DFT results

crystal	symmetry	case	lab value	method	result
(010)-oriented monoclinic MgCd2HgSe4 surface	Cm, #8	8.6 Å film	-	GGA-PBEsol	ionization potential 5.79 eV
Janus SnSSe	P3m1, #156	nanosheet, 3 layers	SnSSe (alloy, P-3m1): band gap 1.59 eV (nanostructure, diffuse reflectance)	HSE06@PBE	computed band gap 1.26 eV